Crystal & Space group & Case & Method & Volume [Å³ per atom] & measured \\
\hline
rhombohedral RuSn2TiBa4O12 & R-3m & - & DFT (r2SCAN) & 14 & - \\
monoclinic WYN3 & C2/c & - & hybrid DFT (HSE06) & 15 & - \\
tetragonal La2SbSe & P4/mmm & - & PET-OMat-S (machine-learned potential) & 32 & - \\
tetragonal ZnMgSrSi2 & I-4m2 & - & PET-OMat-S (machine-learned potential) & 21 & - \\
orthorhombic MnCu3Se2S2 & Cmm2 & - & PET-OMat-S (machine-learned potential) & 21 & - \\
ZnSiO3 & Pnma & - & DFT (r2SCAN) & 8 & ZnSiO3 (C2/c): volume 11.05 Å³/atom (diffraction) \\
orthorhombic Fe3NiO6 & Cmmm & under uniaxial strain of -3% in the [001] direction & DFT (r2SCAN) & 10 & - \\
tetragonal Cd2Zn2SSe3 & P-42_1m & - & hybrid DFT (HSE06) & 25 & - \\
Zr3As4 & I-43d & -0.8% uniaxial strain along [001] & DFT (r2SCAN) & 19 & - \\
Y4Hf3Zr3O18 & Cm & at 7.5 GPa & DFT (r2SCAN) & 14 & - \\
Ti3Re8Al & P3m1 & - & MACE-MPA-0 (machine-learned potential) & 16 & - \\
cubic AgCo2S4 & Fd-3m & pressure: 7.5 GPa & DFT (PBEsol) & 15 & - \\
cubic CrTlCs2F6 & Fm-3m & - & DFT (r2SCAN) & 19 & - \\
NbIr & P4/mmm & - & vdW-DF3-opt2 & 16 & volume 15.68 Å³/atom (diffraction) \\
trigonal SiBi4Te7 & P-3m1 & pressure: 4 GPa & rev-vdW-DF2 & 30 & - \\
trigonal W3S2Se2Te2 & P3m1 & - & r2SCAN+D3(BJ) & 22 & - \\
H2Ca2O3 & P-3m1 & - & rev-vdW-DF2 & 12 & - \\
tetragonal GaInTi2 & P4/mmm & - & DFT (PBEsol) & 17 & - \\
Na5CoSeO2 & P4/mmm & - & MACE-MPA-0 (machine-learned potential) & 20 & - \\
NbMo5 & P-3m1 & - & DFT (r2SCAN) & 16 & - \\
trigonal SnInO3 & P-31m & - & SevenNet-l3i5 (machine-learned potential) & 18 & - \\
tetragonal MoTaO5 & P4/nmm & - & MACE-MPA-0 (machine-learned potential) & 15 & - \\
rock-salt GaTe & Fm-3m & - & rSCAN & 25 & GaTe (C2/m): volume 29.94 Å³/atom (diffraction) \\
tetragonal YBaSe2F & P4/mmm & - & DFT-LDA & 26 & - \\
Kr & P63/mmc & at 1.5 GPa & rVV10 & 36 & - \\
cubic Ta & Fd-3m & - & DFT (r2SCAN) & 19 & Ta (P-421m): volume 18.41 Å³/atom (diffraction) \\
orthorhombic PdNbSi & Pnma & ε_biax = -1.2% in the (010) plane & DFT (PBEsol) & 15 & - \\
orthorhombic PtPdV & Fmm2 & - & PET-OMat-S (machine-learned potential) & 15 & - \\
monoclinic Bi3PtNi & P2_1/m & pressure: 2 GPa & hybrid DFT (HSE06) & 22 & - \\
rhombohedral Bi2Se3 & R-3m & +1.5% uniaxial strain along [1-100] & HSE06+D3 & 29 & unstrained Bi2Se3 (R-3m): volume 28.38 Å³/atom (diffraction) \\
trigonal InCdCsCl6 & P312 & - & optPBE-vdW & 34 & - \\
hexagonal VMo2N & P6_3/mmc & - & SevenNet-0 (machine-learned potential) & 12 & - \\